First-principles data

## AlBaBr₆ in Fm-3m, no. 225, pressure: 1.5 GPa
PBEsol results
density of states within about 0.2 eV of the Fermi level: 1.163 states/eV per atom

## Pb₃S₇Zn₄ in Cm, no. 8
PBEsol results
mean electron effective mass: 0.70 electron masses

## C₈H₇BrO₂Ru in P-1, no. 2, pressure: 6 GPa
rVV10 results
remark: doubtful: the cell isn't fully relaxed; without LO-TO splitting
highest zone-center phonon frequency: 3273 cm⁻¹

## InO₃Sn in P-31m, no. 162
SevenNet-l3i5 (machine-learned potential) results
lowest optical phonon at the zone centre (negative if imaginary): 90.77 cm⁻¹

## bismuth indate in Pna2₁, no. 33, uniaxial [010] strain of -0.8%
PBEsol results
theoretical band gap: 2.8 eV

## ScBi2SeS3Cl in Cm, -0.75% biaxial strain in the (001) plane
PBEsol results
remark: doubtful: it relaxed to a cell whose proportions differ from the given one's by over 8%
energy relative to the unstrained cell: 1.431 meV/atom
mean in-plane stress, positive in tension: -1.016 GPa

## Fe3Sn in Pm-3n
v2-sregTM results
density of states within about 0.2 eV of the Fermi level: 0.567 states/eV per atom
spin polarisation near the Fermi level: -41.20 %
largest spin moment on one atom: 2.656 μB
lab value: Fe3Sn (P63/mmc): ordered moment = 2.27 μB (single crystal, for Fe, 2 K, SQUID saturation magnetisation per Fe)

## Ruddlesden-Popper Sr2TiO4 in I4/mmm, +1.5% uniaxial strain along [110]
PBEsol results
static dielectric constant: 81
lab value: unstrained Sr2TiO4 (I4/mmm): static permittivity = 42 (polycrystal, microwave dielectric measurement)

## MnNiO₈Te₂ in P-3m1, no. 164
HSE12s results
remark: doubtful: the run may have ended in a false, metastable or unconverged electronic or spin state
mean electron effective mass: 1.11 electron masses

## Mg₂O₃Zn in I4/mmm, no. 139, +1% equibiaxial strain in (100)
MACE-MPA-0 (machine-learned potential) results
energy relative to the unstrained cell: 2.011 meV/atom
mean in-plane stress, positive in tension: 3.228 GPa

## IrS₆SnV in Cm, no. 8
OFR2 results
remark: doubtful: it includes the strain energy of another functional's geometry
formation energy: -0.7 eV per atom

## Si₄Zr₅ in R-3m, no. 166
MACE-MPA-0 (machine-learned potential) results
volume: 20 Å³ per atom

## Ag₂SSe₅Ta₂ in Cm, no. 8, uniaxial [010] strain of +1%
PBEsol results
volume: 20 Å³ per atom

## HfSi₄Ti₃ in Pmmm, no. 47
PBEsol results
density of states within about 0.2 eV of the Fermi level: 0.563 states/eV per atom

## Fe7InN2 in Fm-3m, -0.75% biaxial strain in the (001) plane
PBEsol results
remark: doubtful
density of states within about 0.2 eV of the Fermi level: 1.189 states/eV per atom
energy relative to the unstrained cell: 0.657 meV/atom
mean in-plane stress, positive in tension: -1.653 GPa

## C₃HfN₃Zr₅ in Cm, no. 8, -1.2% equibiaxial strain in (001)
PET-MAD-S 1.6 (machine-learned potential) results
energy relative to the unstrained cell: 5.369 meV/atom
mean in-plane stress, positive in tension: -5.835 GPa

## Cd₃MgSe₃Te in R3m, no. 160
MACE-MPA-0 (machine-learned potential) results
bulk modulus: 38 GPa

## WNi7 in P-6m2
PBEsol results
formation energy: 0.0 eV per atom

## Ag₅As₂CuS₈ in C2, no. 5, pressure: 1.5 GPa
r2SCAN results
volume: 21 Å³ per atom

## KAsHf2O6 in Amm2
PBEsol results
mean electron effective mass: 1.15 electron masses

## B1 zinc oxide, uniaxial [001] strain of +0.75%
sX-LDA results
theoretical smallest direct gap: 3.753 eV
lab value: unstrained ZnO (wurtzite, P63mc): band gap = 3.2 eV

## arsenic trichloride in R-3, no. 148, pressure: 3 GPa
GW (G0W0@PBEsol) results
theoretical smallest direct gap: 5.279 eV

## potassium cyanamide in I4/mmm, no. 139
rSCAN results
remark: doubtful: it includes the strain energy of another functional's geometry
formation energy: -0.6 eV per atom

## Mn2IrCo2PdAl2 in P4mm
r2SCAN results
remark: doubtful: it includes the strain energy of another functional's geometry
energy relative to the P-4m2 order: 38.59 meV/atom